r²SCAN run on TiTcH in P4/mmm finished: crystal density = 7.45 g/cm³, ΔE vs. competing phases = 135 meV/atom, cohesive energy of the solid = 4.77 eV atom⁻¹, DOS(EF) = 0.33 per eV per atom
r²SCAN+rVV10 run on C1 Lu1 Ta1 in R3m, rhombohedral finished: volume = 16.1 A^3/atom
r²SCAN+rVV10 run on BaCdO2 in R-3m finished: volume = 23.2 A^3/atom [experiment: BaCdO2 (Pnma): volume = 16.86 Å³/atom (diffraction)]
r²SCAN run on LiCePd6 in Fm-3m finished: crystal density = 10.16 g/cm³, ΔE vs. competing phases = 1 meV/atom, cohesive energy of the solid = 4.33 eV atom⁻¹, DOS(EF) = 0.49 per eV per atom
r²SCAN run on Cu1 Nb1 Ti2 in Fm-3m, cubic finished: formation energy = 0.04 eV atom⁻¹
PBEsol, at 300 K with vibrations run on Ti2Sn in P63/mmc finished: vibrationally corrected PBEsol equilibrium volume at 300 K = 17.89 A^3/atom [experiment: volume = 17.81 Å³/atom (diffraction)]
r²SCAN run on Ni12 P7 Sc2 in P-6, hexagonal finished: net magnetization = 0.00 μB/atom
r²SCAN+D4 run on Hg1 I2 in P-3m1, trigonal finished: crystal density = 6.80 g/cm³, ΔE vs. competing phases = 50 meV/atom [experiment: Hg1 I2 (P42/nmc): density = 6.4 g/cm³ (300 K)]
r²SCAN run on Ca4LaN3 in R-3m finished: formation energy = -1.04 eV atom⁻¹
r²SCAN+rVV10 run on Nb6 Ni1 Pd1 in Pm-3, cubic finished: volume = 16.7 A^3/atom
GGA-PBEsol run on La1 Li1 Sb2 in I4/mmm, tetragonal finished: room-temperature resistivity = 36.9 μΩ-cm
r²SCAN run on Be3 Nb2 in Fdd2, orthorhombic finished: formation energy = -0.18 eV atom⁻¹
the Bethe-Salpeter equation (on r²SCAN's bands, from G0W0's gap) run on F2 O1 Sn2 in C2/m, monoclinic, gap: G0W0 finished: computed excitation energy of the lowest bright exciton (using the G0W0 quasiparticle gap) = 3.81 eV
HSE run on Cs2CeS3 in Cmc21 finished: computed E_gap = 2.34 eV
r²SCAN, of the electrons alone, at long wavelengths run on O13 Rb2 W4 in P2, monoclinic finished: refractive index n = 1.961, birefringence = 0.258
r²SCAN run on C1 N1 Tl1 in R3m, rhombohedral finished: electronic part of the relative permittivity (εel) = 3.88, min. optical phonon freq. (Γ point) = 67 cm^-1, max. Gamma-point phonon frequency (incl. LO/TO splitting) = 2107 cm^-1
r²SCAN+rVV10 run on Mg1 O4 W1 in C2/m, monoclinic finished: volume = 10.9 A^3/atom [experiment: Mg1 O4 W1 (P2/c): volume = 11.00 Å³/atom (diffraction)]
rev-vdW-DF2 run on Li(NH3)I in Cmc21 finished: net magnetization = 0.00 μB/atom
r²SCAN run on NaTl4 in Immm finished: highest zone-centre vibrational wavenumber excluding the longitudinal-optical (LO) shift = 100 cm^-1, min. optical phonon freq. = -11 cm^-1
r²SCAN+rVV10 run on Ag2 C1 Cd1 O4 in Pmn21, orthorhombic finished: formation energy = -0.80 eV atom⁻¹
r²SCAN with spin-orbit coupling run on I2 Sn1 in Pnma, orthorhombic finished: valence-band-edge spin splitting calculated with r²SCAN = 0.000 meV, αR (VBM, r2SCAN) = 0.00 eV Å, conduction-band-edge spin splitting calculated with r²SCAN = 0.000 meV, CBM Rashba splitting parameter calculated with r²SCAN = 0.00 eV Å, valley splitting Δv of the valence band edge at the r²SCAN level = 0.000 meV
r²SCAN, for the best-conducting or the mean polarisation run on Mg2InGa in P4/mmm finished: energy of the first plasmon for the polarisation of highest conductivity or averaged over polarisations = 12.32 eV
r²SCAN run on As2 Co2 K1 in I4/mmm, tetragonal finished: ħω_p (r²SCAN) = 3.16 eV, line resistivity at 8 nm linewidth and 300 K (square cross-section, r2SCAN) = 30.8 μΩ-cm, phonon contribution to the resistivity at 77 K (Ziman formula, r2SCAN meta-GGA) = 3.51 μΩ-cm, r2SCAN relative temperature coefficient of the electron-phonon resistivity, d(ln ρ)/dT, at 300 K = 0.37 % per K, Drude relaxation time at 300 K (r2SCAN) = 21.2 fs, resistivity anisotropy ρ_max/ρ_min (r2SCAN) = 7.12
r²SCAN run on Be1 Co1 Li2 P2 in P-4m2, tetragonal finished: maximum atomic magnetic moment μ_max = 0.94 Bohr magnetons, net magnetization = 0.00 T, absolute DOS spin polarization at EF = 0.0 %, magnetic energy difference ΔE = E_other − EFM (lowest-energy other order) = -17.6 meV per magnetic atom
r²SCAN run on Mg2PtSi in P63/mmc finished: crystal density = 6.69 g/cm³, DOS(EF) = 0.22 per eV per atom
r²SCAN run on O19 Sr7 W4 in C2/c, monoclinic (remark: without LO-TO splitting) finished: highest Γ-point phonon frequency = 880 cm^-1
r²SCAN+rVV10, from the Fermi surface run on TiP-type ZrAs in P63/mmc, hexagonal finished: mean free-carrier plasma frequency ωpl = 2.97 eV
r²SCAN run on C4 Mg1 O4 in C2/m, monoclinic finished: formation energy = -1.08 eV atom⁻¹
r²SCAN+rVV10 run on Cs1 La1 S2 in R-3m, rhombohedral finished: net magnetization = 0.00 μB/atom
r²SCAN run on H6 In1 O6 P3 in R-3, rhombohedral finished: formation energy = -1.24 eV atom⁻¹
r²SCAN+rVV10 run on Ba1 Ge6 in Cmcm, orthorhombic finished: net magnetization = 0.00 μB/atom
r²SCAN run on F4 Mg1 Na2 in Pbam, orthorhombic finished: volume = 11.7 A^3/atom